First-principles data

cubic ordered Zr0.5Ti0.5Ir2 (F-43m) was studied in DFT-PBEsol, where its DOS near EF (about ±0.2 eV) equals 1.081 states/eV per atom.
Within DFT-PBEsol, orthorhombic hafnium zirconium vanadium nitride (Hf2ZrVN4) (Pmm2) (on the lattice of Hf2ZrTiN4) is found to have a DOS near EF (about ±0.2 eV) of 0.460 states/eV per atom.
Within DFT-r2SCAN, CoPdNi2 (C2/m) is found to have a DOS near EF (about ±0.2 eV) of 1.026 states/eV per atom, a mean Fermi speed of 2.968 10⁵ m/s, a near-EF spin polarization of -73.27 % and a max. atomic spin moment ms of 2.093 μ_B.
tetragonal TiNbRu2 intermetallic (P4/mmm) (-2.25% uniaxial strain along [110]) was studied in DFT-PBE, where its DOS near EF (about ±0.2 eV) equals 0.828 states/eV per atom, its mean Fermi speed equals 3.487 10⁵ m/s, its total energy per atom referenced to zero strain equals 5.457 meV/atom and its uniaxial tensile stress (negative in compression) equals -4.691 GPa.
orthorhombic SrHf7 intermetallic (Pmm2) (+0.75% biaxial strain in the (001) plane) was studied in BLYP, where its DOS near EF (about ±0.2 eV) equals 0.950 states/eV per atom, its total energy per atom referenced to zero strain equals 1.204 meV/atom and its mean in-plane stress (negative in compression) equals 1.071 GPa.
FeB-type titanium monosilicide (Pnma) (+1% biaxial strain in the (001) plane) was studied in DFT-r2SCAN, where its DOS near EF (about ±0.2 eV) equals 0.266 states/eV per atom.
Within PBE+D3(BJ), TaMoS3Se (P3m1) is found to have a DOS near EF (about ±0.2 eV) of 0.412 states/eV per atom.
Within DFT-PBE, orthorhombic barium cuprate (Cmcm) is found to have a DOS near EF (about ±0.2 eV) of 0.171 states/eV per atom.
Within DFT-PBEsol, hexagonal zirconium nitride (P-6m2) is found to have a DOS near EF (about ±0.2 eV) of 0.742 states/eV per atom and a structural energy difference relative to the P63/mmc form of 352.8 meV/atom.
Within DFT-r2SCAN, L21 ZnCo2Ge is found to have a DOS near EF (about ±0.2 eV) of 0.500 states/eV per atom, a mean Fermi speed of 5.006 10⁵ m/s, a near-EF spin polarization of 29.91 % and a max. atomic spin moment ms of 0.553 μ_B.
monoclinic manganese iron boride (MnFe3B4) (Pm) (+2% biaxial strain in the (001) plane, other dimensions held) was studied in DFT-PBEsol, where its DOS near EF (about ±0.2 eV) equals 0.635 states/eV per atom, its near-EF spin polarization equals -66.34 %, its max. atomic spin moment ms equals 1.639 μ_B and its mean in-plane stress (negative in compression) equals 13.43 GPa.
trigonal barium titanium vanadium sulfide (Ba2TiVS6) (P-3m1) (+2% biaxial strain in the (0001) plane) was studied in DFT-r2SCAN (remark: doubtful), where its DOS near EF (about ±0.2 eV) equals 0.226 states/eV per atom and its near-EF spin polarization equals 46.38 %.
Within vdW-DF-C09, FeCoPtNi (Pmm2) (+0.8% uniaxial strain along [010]) is found to have a DOS near EF (about ±0.2 eV) of 1.034 states/eV per atom, a mean Fermi speed of 2.762 10⁵ m/s, a near-EF spin polarization of -60.38 % and a max. atomic spin moment ms of 2.724 μ_B.
hexagonal iron palladium (P63/mmc) was studied in DFT-PBE, where its DOS near EF (about ±0.2 eV) equals 0.847 states/eV per atom, its mean Fermi speed equals 3.488 10⁵ m/s, its near-EF spin polarization equals -66.12 % and its max. atomic spin moment ms equals 3.002 μ_B. Experiment gives FePd (CuAu type, P4/mmm) an ordered moment of 2.9 μB (for Fe, ordered state).
Mo2GaC MAX phase (P63/mmc) (+1.5% biaxial strain in the (0001) plane, other dimensions held) was studied in DFT-PBEsol, where its DOS near EF (about ±0.2 eV) equals 0.582 states/eV per atom, its total energy per atom referenced to zero strain equals 6.895 meV/atom and its mean in-plane stress (negative in compression) equals 5.794 GPa.
Within PBE+D3(BJ), Sr2CuO2Br2 (I4/mmm) is found to have a DOS near EF (about ±0.2 eV) of 0.132 states/eV per atom.
monoclinic platinum palladium titanium silicide (PtPd2TiSi4) (Pm) (on the lattice of PtPd2NiSi4) was studied in DFT-PBE, where its DOS near EF (about ±0.2 eV) equals 0.543 states/eV per atom.
hexagonal molybdenum rhenium selenide (MoReSe4) (P-6m2) was studied in r²SCAN+rVV10, where its DOS near EF (about ±0.2 eV) equals 0.602 states/eV per atom.
Within DFT-PBEsol, cubic Li2AuGa intermetallic (F-43m) (at 10 GPa) is found to have a DOS near EF (about ±0.2 eV) of 0.270 states/eV per atom and a mean Fermi speed of 11.01 10⁵ m/s.
Within optB88-vdW, hexagonal yttrium chromium germanide (YCrGe3) (P63/mmc) (spins alternating (0001) planes) is found to have a DOS near EF (about ±0.2 eV) of 0.658 states/eV per atom and a max. atomic spin moment ms of 1.262 μ_B.
orthorhombic ZrVW intermetallic (Imma) (-1.5% biaxial strain in the (001) plane) was studied in DFT-PBEsol, where its DOS near EF (about ±0.2 eV) equals 1.071 states/eV per atom, its total energy per atom referenced to zero strain equals 5.424 meV/atom and its mean in-plane stress (negative in compression) equals -3.520 GPa.
tetragonal lanthanum ruthenium aluminum oxide (La2RuAlO6) (P4/mmm) (at 12 GPa) was studied in DFT (LDA), where its DOS near EF (about ±0.2 eV) equals 0.328 states/eV per atom.
Within DFT-PBEsol, cubic GdLaPd4 intermetallic (F-43m) (remark: doubtful) is found to have a DOS near EF (about ±0.2 eV) of 0.459 states/eV per atom and a near-EF spin polarization of -28.66 %.
Within DFT-PBEsol, trigonal Pd2Pb3 intermetallic (P-3m1) is found to have a DOS near EF (about ±0.2 eV) of 0.445 states/eV per atom, a Drude plasma energy ħω_p averaged over directions of 6.037 eV, a Drude plasma frequency for light polarized in the basal plane of 5.960 eV, a Drude ħω_p (c-axis component) of 6.188 eV, an orientation-averaged ρλ product of 11.95 10⁻¹⁶ Ω m² and a resistivity–mean free path product in the basal plane of 12.10 10⁻¹⁶ Ω m².
CsCl-type ruthenium monosilicide (Pm-3m) (+1% biaxial strain in the (001) plane) was studied in optB88-vdW, where its DOS near EF (about ±0.2 eV) equals 0.150 states/eV per atom, its total energy per atom referenced to zero strain equals 4.188 meV/atom and its mean in-plane stress (negative in compression) equals 5.127 GPa.
Within DFT-PBE, tetragonal cobalt hafnium silicide (Co2HfSi2) (I4/mmm) (-0.8% biaxial strain in the (001) plane) is found to have a DOS near EF (about ±0.2 eV) of 0.486 states/eV per atom, a total energy per atom referenced to zero strain of 1.787 meV/atom and a mean in-plane stress (negative in compression) of -2.853 GPa.
B2 HfRu was studied in DFT-PBE, where its DOS near EF (about ±0.2 eV) equals 0.227 states/eV per atom, its mean Fermi speed equals 7.357 10⁵ m/s, its VRH shear modulus G equals 96.18 GPa, its E_VRH equals 249.0 GPa, its elastic tensor component C11 equals 376.0 GPa and its elastic tensor component C12 equals 114.5 GPa.
cubic indium monosulfide (Fm-3m) was studied in DFT-r2SCAN, where its DOS near EF (about ±0.2 eV) equals 0.468 states/eV per atom and its mean Fermi speed equals 7.939 10⁵ m/s.
tetragonal zinc copper tin oxide (ZnCu2SnO4) (P4mm) (at 1.5 GPa) was studied in rev-vdW-DF2 (remark: doubtful), where its DOS near EF (about ±0.2 eV) equals 0.291 states/eV per atom.
Within DFT-PBE, β-iron monoboride (Pnma) (+2.4% biaxial strain in the (001) plane) is found to have a DOS near EF (about ±0.2 eV) of 0.801 states/eV per atom, a near-EF spin polarization of -69.20 %, a max. atomic spin moment ms of 1.267 μ_B and a mean in-plane stress (negative in compression) of 11.39 GPa. Experimentally, unstrained FeB (Pnma) has an ordered moment of 1.1 μB (for Fe, 4 K, magnetisation).
trigonal strontium vanadium arsenide (SrV2As2) (P-3m1) was studied in DFT-PBEsol, where its DOS near EF (about ±0.2 eV) equals 0.504 states/eV per atom.
orthorhombic PtIrGeSi (Pmn21) (+1% uniaxial strain along [010]) was studied in DFT-PBE, where its DOS near EF (about ±0.2 eV) equals 0.161 states/eV per atom, its total energy per atom referenced to zero strain equals 1.217 meV/atom and its uniaxial tensile stress (negative in compression) equals 2.505 GPa.